Simulation summary

| Formula | Space group | System | Functional | Remark | Result | experiment |
|---|---|---|---|---|---|---|
| orthorhombic W₃MoS₄Se₄ | Pmm2 | +2% biaxial strain in the (010) plane, other dimensions held | PBE+D3(BJ) | - | computed min. direct gap 0.825 eV | - |
| Ba2ZrTiO6 | P4mm | -1.5% biaxial strain in the (110) plane | PET-OMAD-S (machine-learned potential) | - | strain-induced change in total energy 6.478 meV per atom; half-trace of the in-plane stress tensor (compression negative) -5.211 GPa | - |
| monoclinic Mg₅ZnO₆ | C2/m | +2.4% biaxial strain in the (001) plane | PBEsol | - | atomic volume 9.7 Å³/atom | - |
| Ca3BiPAs2 | P-6m2 | - | PBEsol | - | formation enthalpy -0.48 eV/atom | - |
| cubic Pt₇Cu | Fm3̄m | - | PBEsol | - | atomic volume 14.6 Å³/atom | volume 14.77 Å³/atom (diffraction) |
| orthorhombic HfPbSi₂O₈ | Imm2 | at 5 GPa | revPBE | - | computed bandgap energy 1.46 eV | - |
| In2O3 | R3m | - | PBE | - | atomic volume 13.9 Å³/atom | In2O3 (R-3c): volume 12.61 Å³/atom (diffraction) |
| L12 Fe₃Ga | - | -1.6% uniaxial strain along [001] | PBE | - | density 8.073 g/cm3; average distance from each atom to its closest neighbor 2.574 Å; shortest Ga nearest-neighbour distance 2.574 Å; largest Ga–ligand distance in the first coordination shell 2.604 Å; average lateral strain 0.747 % | - |
| orthorhombic NiAl | Pnma | on the lattice of NiSi | PBEsol | - | mean density of states in a window of roughly ±0.2 eV centred on EF 0.469 states/eV per atom | - |
| triclinic LiMnO₂ | P1̄ | - | PBEsol | - | computed bandgap energy 0.88 eV | - |
| D022 TiAl₃ | - | - | MACE-MPA-0 (machine-learned potential) | without LO-TO splitting | top zone-centre optical mode 335 1/cm | - |
| chalcopyrite MgSiN₂ | - | at 2.5 GPa | PBE | - | lattice parameter along the a axis 4.608 Å; unit-cell edge length c 8.019 Å; density 3.137 g/cm3; average distance from each atom to its closest neighbor 1.841 Å | MgSiN2 (Pna21) at ambient pressure: density 3.12 g/cm³ (X-ray density, X-ray powder diffraction) |
| GeSe | P63/mmc | - | rev-vdW-DF2 | - | elastic Debye temperature θD 274.4 K | - |
| trigonal InGaPSb | P3m1 | - | r2SCAN+D3(BJ) | - | computed bandgap energy 0.39 eV | - |
| orthorhombic FeNiB₂ | Pmc2₁ | +2.25% biaxial strain in the (001) plane | LDA | doubtful | mean density of states in a window of roughly ±0.2 eV centred on EF 0.168 states/eV per atom | - |
| Sc2O3 | Ia-3 | on the lattice of In2O3 | r2SCAN | - | computed bandgap energy 4.19 eV | unstrained Sc2O3 (Ia-3): band gap 6.0 eV (approximate) |
| hexagonal Zr₂NCl | P6̄m2 | +1.2% biaxial strain in the (0001) plane | PBE | - | mean density of states in a window of roughly ±0.2 eV centred on EF 0.405 states/eV per atom; average vF 3.763 10⁵ m/s; strain-induced change in total energy 4.502 meV per atom; half-trace of the in-plane stress tensor (compression negative) 3.976 GPa | - |
| SnSiC2 | P-4m2 | +3% biaxial strain in the (110) plane | MACE-MPA-0 (machine-learned potential) | - | strain-induced change in total energy 17.09 meV per atom; half-trace of the in-plane stress tensor (compression negative) 6.677 GPa | - |
| α-PbO2-type GeO2 | Pbcn | - | PBEsol | - | static k value 14.1 | GeO2 (phase not stated): static permittivity 7.44 (in the basal plane, 298 K, infrared) |
| Zr2VRu3Si3 | Amm2 | - | BLYP | - | mean density of states in a window of roughly ±0.2 eV centred on EF 0.608 states/eV per atom; spin polarisation of the electronic states near the Fermi level 18.65 %; largest single-site spin moment (m_max) 0.921 μ_B | - |
| monoclinic In₅AlN₆ | Cm | - | PBE0 | - | computed min. direct gap 1.628 eV | - |
| tetragonal AlTaO₄ | I4₁md | -1.5% biaxial strain in the (001) plane | PBE | - | lattice parameter along the a axis 6.436 Å; unit-cell edge length c 6.019 Å; density 7.244 g/cm3; average distance from each atom to its closest neighbor 1.912 Å; shortest O nearest-neighbour distance 1.895 Å; largest O–ligand distance in the first coordination shell 2.065 Å | unstrained AlTaO4 (alumotantite, Pbcn): density 7.47 g/cm³ |
| In2Ga3Sb5 | Imm2 | -1.2% uniaxial strain along [100] | optB88-vdW | - | uniaxial tensile stress (negative in compression) -0.752 GPa | - |
| cubic TiMg | Pm3̄m | - | EAM (force field) | - | elastic stiffness c11 92.00 GPa; elastic stiffness c12 108.4 GPa; elastic stiffness c44 70.60 GPa | - |
| rhombohedral InP | R3̄m | - | PBE0@PBE | - | computed min. direct gap 1.713 eV | InP (sphalerite, F-43m): band gap 1.35 eV (at Γ) |
| hexagonal MgAuP | P6̄2m | - | LDA | - | lowest optical-branch frequency at the BZ center (negative for an imaginary mode) -57.71 1/cm | - |
| AgZn2InSe4 | Pm | -3.6% biaxial strain in the (001) plane, other dimensions held | LDA | - | average distance from each atom to its closest neighbor 2.391 Å; shortest In nearest-neighbour distance 2.459 Å; largest In–ligand distance in the first coordination shell 2.569 Å | - |
| orthorhombic ordered Sn₀.₅Ge₀.₅O₂ | Cmmm | +3% biaxial strain in the (001) plane | PBEsol | - | strain-induced change in total energy 18.34 meV per atom; half-trace of the in-plane stress tensor (compression negative) 8.782 GPa | - |
| monoclinic Ta₄VCr₂N₇ | C2/m | - | PBEsol | doubtful | atomic volume 9.7 Å³/atom | - |
| lonsdaleite (C) | P6₃/mmc | - | GW (G0W0@LDA) | - | computed min. direct gap 6.734 eV | C (diamond, Fd-3m): smallest direct gap 7.02 eV (single crystal, 295 K, reflectance) |
| orthorhombic HfZrTi₂Se₈ | C222 | -2.25% biaxial strain in the (010) plane | r2SCAN | - | strain-induced change in total energy 15.78 meV per atom; half-trace of the in-plane stress tensor (compression negative) -4.461 GPa | - |
| TaTi2C3 | P-6m2 | - | r2SCAN | - | mean density of states in a window of roughly ±0.4 eV centred on EF 0.248 states/eV per atom | - |